Simulation summary

tetragonal radium barium copper oxide RaBaCu4O4 (space group I-4m2) by HSE06 -> calculated band-gap energy 2.6 eV
monoclinic zirconium tin sulfide ZrSnS4 (space group P2/m) by HSE06+D3 -> calculated band-gap energy 0.6 eV
rhombohedral Pd-Au-Ga compound Pd3AuGa4 (space group R3) by PBE -> calculated band-gap energy 0.0 eV
CuTi3C2 MAX phase by r2SCAN -> calculated band-gap energy 0.0 eV
hexagonal ReSiB2P3 (space group P63mc) by HSE06 with spin-orbit coupling -> calculated band-gap energy 0.8 eV
rhombohedral MgSeO3 (space group R-3) by HSE06 -> calculated band-gap energy 5.4 eV
WZ AlAs by DD-r2SCANH with spin-orbit coupling -> calculated band-gap energy 2.6 eV [measured: AlAs (F-43m): band gap = 2.16 eV]
Rh6InGe4 (space group P-6m2) by PBE -> calculated band-gap energy 0.0 eV
triclinic RhAsF8 (space group P-1) by HSE06 -> calculated band-gap energy 3.4 eV
orthorhombic AgSb3P12 (space group Pnma) by HSE06 -> calculated band-gap energy 0.7 eV
orthorhombic rhenium aluminum silicide ReAlSi (space group Pnma) by r2SCAN -> calculated band-gap energy 0.3 eV
cubic YOF (space group F-43m) by r2SCAN -> calculated band-gap energy 6.3 eV [measured: YOF (R-3m): band gap = 7.2 eV (powder)]
trigonal BiNaTeO6 (space group P312) by HSE06 -> calculated band-gap energy 2.9 eV
tetragonal ZnBa2Ge2OSe2S4 (space group P-421m) by r2SCAN -> calculated band-gap energy 2.1 eV
LaInS2 (space group R-3m) by HSE06 -> calculated band-gap energy 2.0 eV
Ca3S2F2 (space group R-3m) by r2SCAN -> calculated band-gap energy 3.6 eV
hexagonal Sr3Sb2O3 (space group P63) by r2SCAN -> calculated band-gap energy 1.9 eV
orthorhombic PbCsTeF7 (space group Pmn21) by r2SCAN -> calculated band-gap energy 4.5 eV
CdThV2O8 (space group I-4m2) by HSE06 -> calculated band-gap energy 4.6 eV
orthorhombic barium strontium copper selenide BaSrCu4Se4 (space group Pmn21) by HSE06 -> calculated band-gap energy 1.6 eV
orthorhombic Sc8LiK7Cl16F16 (space group Fmm2) by HSE06 -> calculated band-gap energy 6.0 eV
rhombohedral PbSbF9 (space group R-3) by HSE06 -> calculated band-gap energy 3.6 eV
NpHg2Cd2 (space group R-3m) by r2SCAN -> calculated band-gap energy 0.0 eV
rhombohedral K3SbSe4 (space group R3c) by HSE06 -> calculated band-gap energy 2.4 eV